| compound | space group | case | functional | remark | result | observed |
|---|---|---|---|---|---|---|
| Fe₂IrTcO₈ | No. 3 | - | DFT (r2SCAN) | - | energy of formation -1.37 eV/atom | - |
| KAg₄F₄ | No. 65 | - | DFT-PBE | - | net moment 0.00 μB/atom | - |
| zinc-blende MgO | - | - | DFT (r2SCAN) | - | volume 11.9 Å³/atom | MgO (Fm-3m): volume 9.28 Å³/atom (77 K, diffraction) |
| ThAu2 | P6/mmm | - | DFT (r2SCAN) | - | volume 22.7 Å³/atom | volume 22.06 Å³/atom (diffraction) |
| NaCuNb₂S₄ | No. 10 | - | hybrid DFT (HSE06) | - | calculated band gap 0.50 eV | - |
| ZrFe₄P₂ | No. 136 | - | r2SCAN+rVV10 | - | density 7.03 g/cm³; cohesive energy 5.32 eV/atom; states at Fermi level 0.56 per eV per atom | - |
| CaMgAlF7 | Imma | - | DFT (r2SCAN) | - | volume 12.3 Å³/atom | - |
| MnO(OH)₂ | No. 1 | - | r2SCAN+U | - | density 3.47 g/cm³; energy above competing phases 30 meV/atom | MnO(OH)2 (amorphous): density 2.58 g/cm³ |
| LiMoF₄ | No. 60 | - | r2SCAN+U | the magnetic order is undecided | largest atomic moment 1.71 μB; magnetisation 0.00 T; lead of parallel spins over the best other order -0.3 meV per magnetic atom | - |
| AlHSe | C2 | - | r2SCAN+rVV10 | - | net moment 0.00 μB/atom | - |
| greenockite (CdS) | - | - | DD-RSH-CAM with spin-orbit coupling | - | calculated band gap 2.84 eV | band gap 2.4 eV (295 K) |
| SbSCl | No. 6 | - | r2SCAN+D4 | - | density 3.68 g/cm³; energy above competing phases 69 meV/atom | - |
| ordered Na₀.₅Li₁.₅PtBi | No. 38 | - | DFT (r2SCAN) | - | volume 18.1 Å³/atom | - |
| LiLu₂NbO₆ | No. 14 | - | hybrid DFT (HSE06) | - | calculated least direct gap 5.31 eV; density 7.75 g/cm³; energy above competing phases 50 meV/atom | - |
| FeCoP | No. 189 | - | DFT-PBE | - | energy of formation -0.55 eV/atom | - |
| EuTmCuTe3 | Cmcm | - | DFT-PBE | 4f levels left out | calculated band gap 0.05 eV | - |
| KNiRuO₄ | No. 2 | transition: Curie | r2SCAN+U fit to orders, mean field | - | mean-field Curie temperature by the fit to orders 376 K | - |
| RbOsO₃ | No. 201 | - | DFT (r2SCAN) | - | largest atomic moment 0.60 μB; magnetisation 0.00 T; lead of parallel spins over the best other order -53 meV per magnetic atom | - |
| Pb(OH)Cl·2H2O | P21 | no spin | r2SCAN+rVV10 | - | energy of formation -1.14 eV/atom | - |
| CsLiCrO₄ | No. 82 | - | DFT (r2SCAN) | - | density 3.29 g/cm³; energy above competing phases 82 meV/atom; cohesive energy 4.53 eV/atom | - |
| CsBiF6 | Fm-3m | - | DFT (r2SCAN) | - | shear modulus 3 GPa; Young's modulus 9 GPa | - |
| Cu₆I₅Br | No. 156 | - | r2SCAN+D3 | - | volume 25.4 Å³/atom | - |
| beta-AgVO3 | C2/m | - | DFT (r2SCAN) | - | energy of formation -1.82 eV/atom | - |
| KBrF6 | R-3m | - | G₀W₀@r2SCAN | - | least direct gap by G0W0 from r2SCAN 7.11 eV; excess of the least direct gap over the band gap by G0W0 from r2SCAN 0.03 eV | - |